Simulation summary

Calculations on the (10-11) surface of rhombohedral Y3Se2 (space group R-3c) (5.7 Å film) with r2SCAN meta-GGA yield an electronic density of states near the Fermi level (within about 0.2 eV) of 0.860 states/eV per atom.
Calculations on the (10-10) surface of trigonal Y3AsS2 (space group P-3m1) (6.8 Å film) with r2SCAN meta-GGA yield an electronic density of states near the Fermi level (within about 0.2 eV) of 0.377 states/eV per atom.
With M06-HF, we obtain for chalcopyrite copper gallium telluride a calculated VBM–CBM gap of 6.52 eV. In the lab, CuGaTe2 (I-42d) shows a band gap of 1.2 eV.
Calculations on orthorhombic LaMn2SiN (space group Cmcm) with N12 (remark: not the ground state) yield a magnetic moment of 0.46 μB/atom.
Calculations on monoclinic TaV3Fe4P4 (space group Pm) with PET-OMat-S (machine-learned potential) yield a GH of 129.3 GPa, an E_VRH of 327.5 GPa, a maximum phonon frequency at Γ (simulation cell) of 444.3 cm^-1, a mixing enthalpy with respect to Pnma VFeP and Pnma TaFeP of 3.286 meV/atom, a ν_VRH of 0.266 and an aggregate compressional wave velocity VP of 7.128 km s⁻¹.
Calculations on the (1 1 0) surface of monoclinic barium metatantalate (BaTa2O6) (space group C2/m) (14.3 Å film) with DFT (PBEsol) yield an E_surf of 0.66 J m⁻².
Calculations on the (0 1 0) surface of orthorhombic CrCoP (space group Pnma) (3.5 Å film) with HSE12 (remark: doubtful: it includes the strain energy of another functional's geometry) yield an E_surf of 1.72 J m⁻².
With r2SCAN meta-GGA, we obtain for a neutral O vacancy in Rb2K2OBr2 (space group I4/mmm) (35-atom cell, from the pure elements) a formation enthalpy of 4.85 eV.